Calculated properties

HSE06 run on tetragonal rubidium calcium fluoride (P4/mmm) finished: calculated least direct gap = 7.88 eV, density = 3.46 g/cm³; vs lab value: RbCaF3 (Pm-3m): band gap 10.9 eV; RbCaF3 (cubic perovskite, Pm-3m): density 3.429 g/cm³ (298 K, X-ray density)
r²SCAN+U run on rhombohedral WCrCl6 (R3) finished: largest atomic moment = 2.86 μB, magnetisation = 0.25 T, lead of parallel spins over the best other order = 9 meV per magnetic atom
r2SCAN run on orthorhombic Ir4MgCaB4 (F222) finished: bulk modulus = 190 GPa
r2SCAN run on CdNb2O6 (Pbcn) finished: volume = 12.5 Å³ per atom
PBE run on orthorhombic AgCeSi2 (Cmcm) finished: volume = 19.4 Å³ per atom
r2SCAN run on Cu5AuSi (R-3m) finished: bulk modulus = 144 GPa
r2SCAN run on NaFeS2 (R-3m) finished: largest atomic moment = 3.79 μB, magnetisation = 0.00 T, lead of parallel spins over the best other order = -92 meV per magnetic atom
r2SCAN run on Zr2N2Se (P63/mmc) finished: formation energy = -1.90 eV per atom
r²SCAN+D4 run on hexagonal boron triiodide (P63/m) finished: formation energy = -0.08 eV per atom; vs lab value: formation enthalpy -11.3 kcal/mol (hydrolysis solution calorimetry)
r2SCAN run on orthorhombic CuMn3KP3 (Pmm2) finished: formation energy = -0.53 eV per atom
PBEsol run on hexagonal Zr5Sb3 (P63/mcm), compare: elements finished: volume in PBEsol = 21.84 Å³ per atom, formation energy in PBEsol = -0.752 eV per atom, largest moment on an atom in PBEsol = 0.00 μB
r²SCAN+rVV10 run on KPaF6 (Cmme) finished: formation energy = -3.91 eV per atom
r²SCAN+D4 run on monoclinic mercury(II) bromide iodide (P21/m) finished: calculated band gap = 2.29 eV; vs lab value: HgIBr (alloy, Cmc21): band gap 2.7 eV (approximate absorption edge from UV-vis diffuse reflectance)
r2SCAN run on Ba4Cu2Fe2O9 (C2) finished: magnetic moment = 0.00 μB per atom
r2SCAN run on hexagonal Cd3Pt2Ba (P6/mmm), without spin polarization finished: density = 10.33 g/cm³, cohesive energy = 3.28 eV/atom, states at Fermi level = 0.41 per eV per atom
HSE06 run on monoclinic Al(CO3)(OH)·H2O (Cc) finished: calculated least direct gap = 6.95 eV, density = 2.27 g/cm³, energy above competing phases = 25 meV/atom